Calculated properties

In the lab, La4Ti3O12 (R-3) shows an optical gap of 3.9 eV (at an unstated temperature, from a diffuse-reflectance Tauc plot, on a powder). At the HSE level, La4Ti3O12 in R-3 (+2.4% biaxial strain in the (11-20) plane) shows a computed band-gap energy of 4.51 eV.

According to HSE, FeCr2S4 in C2/m (-0.8% biaxial strain in the (001) plane) has a computed band-gap energy of 0.00 eV.